compound; symmetry; case; experimental value; theory; remark; result
hafnium niobium nitride Hf2NbN2; #160; -; -; PET-OMAD-S (machine-learned potential); -; average volume per atom 13.1 Å^3/atom
ZnGeN2; #156; -; -; PBEsol; -; formation energy per atom -0.11 eV/atom
SrGa2; P6/mmm; -; -; SCAN; -; "DOS within ~0.2 eV of E_F 0.402 states/eV per atom; average electron speed at the Fermi level 6.065 10⁵ m/s"
AuAg2Bi2; Cmce; at 0.5 GPa; -; PBE; -; calculated band gap 0.00 eV
hafnium zirconium carbide HfZrC2; #166; -; -; r2SCAN; -; average volume per atom 12.8 Å^3/atom
Ni11Ge2Se4; #99; +2.4% (001) biaxial strain; -; rev-vdW-DF2; -; average volume per atom 14.2 Å^3/atom
TaSi7C8; #160; -; -; PET-MAD-S 1.6 (machine-learned potential); -; "Voigt–Reuss–Hill shear modulus 152.1 GPa; E_Hill 365.8 GPa; elastic stiffness c11 442.0 GPa; elastic stiffness c12 87.48 GPa; elastic stiffness c13 72.59 GPa; elastic stiffness c33 495.4 GPa"
WAs2; C2/m; on the lattice of NbAs2; -; r2SCAN+rVV10; -; DOS within ~0.2 eV of E_F 0.424 states/eV per atom
GaTaCGe; #156; -; -; PET-OMat-S (machine-learned potential); without LO-TO splitting; maximum zone-center phonon frequency (no LO-TO splitting) 815 cm-1
In2PSb; R3m; -2.4% uniaxial strain along [1-100]; -; PBE; -; "lattice constant a 4.380 Å; c lattice constant 22.00 Å; mass density 5.126 g/cm³; mean nearest-neighbour (NN) spacing 2.646 Å; shortest Sb–neighbor distance in the first coordination shell 2.783 Å; longest Sb bond length in the first coordination shell 2.865 Å"
Mn6AgZnN2; P4/mmm; +3% uniaxial strain along [110], other dimensions held; -; RPBE; -; "DOS within ~0.2 eV of E_F 0.888 states/eV per atom; spin polarization ratio near the Fermi energy 6.59 %; largest single-site spin moment (m_max) 3.085 Bohr magnetons"
hafnium zirconium niobium selenide Hf2ZrNbSe8; #164; -; -; PBE+D3(BJ); -; average volume per atom 23.3 Å^3/atom
cubic Laves phase LuAl2; -; -0.75% (001) biaxial strain; -; PET-MAD-S 1.6 (machine-learned potential); -; "strain energy 1.448 meV atom⁻¹; mean in-plane stress σ_∥ (positive = tensile) -1.577 GPa"
Sn; Pm-3m; -; Sn (Fd-3m): band gap 0 eV (at an unstated temperature); AM05+SOC; -; calculated band gap 0.00 eV
lead zirconium titanium oxide Pb2ZrTiO6; #38; -1% strain applied along the [100] axis; -; PBEsol; -; "longest Pb bond length in the first coordination shell 2.968 Å; strain averaged over the two transverse directions 0.466 %"
Ge2Si3C5; #160; -; -; r2SCAN+rVV10; -; DOS within ~0.2 eV of E_F 0.117 states/eV per atom